compound & symmetry & case & method & remark & formation energy per atom [eV/atom] & lab value \\
\hline
SrPbZrVO6 & F-43m & - & TPSS & doubtful: it includes the strain energy of another functional's geometry & -2.63 & - \\
NbHfPt2Te8 & C2/m & - & r²SCAN+rVV10 & - & -0.55 & - \\
U3O8 (uranium(V,VI) oxide) & Cmmm & starting from the C222 structure & HSE06 hybrid DFT & doubtful: it includes the strain energy of another functional's geometry & -3.44 & U3O8 (Amm2): formation enthalpy = -3536 kJ/mol (298 K, combustion calorimetry) \\
Ba4Al6O12S & I-43m & - & MACE-MPA-0 (machine-learned potential) & - & -3.09 & - \\
Pb2CdBr6 & P-31m & - & DFT-LDA & doubtful: it includes the strain energy of another functional's geometry & -1.12 & - \\
LaSb2 (lanthanum diantimonide) & P4/nmm & - & MACE-MPA-0 (machine-learned potential) & - & -0.80 & LaSb2 (Cmce): formation enthalpy = -276 kJ/mol (300 K, direct-reaction isoperibol calorimetry) \\
La2ScInN & P4/mmm & - & PET-OMat-S (machine-learned potential) & - & -0.91 & - \\
NaErTe2 & R-3m & - & MACE-MPA-0 (machine-learned potential) & - & -1.34 & - \\
MgAgZn2S4 & Ama2 & - & HSE06 hybrid DFT & - & -0.77 & - \\
8H-zinc(II) sulfide & P6_3mc & P63mc starting geometry & TM & - & -0.78 & ZnS (sphalerite, F-43m): formation enthalpy = -202.9 kJ/mol (298 K) \\
TaWNi12Ga2 & I4/mmm & - & MACE-MPA-0 (machine-learned potential) & - & -0.29 & - \\
La2Co2Sn & R-3m & - & r2SCAN meta-GGA & - & -0.07 & - \\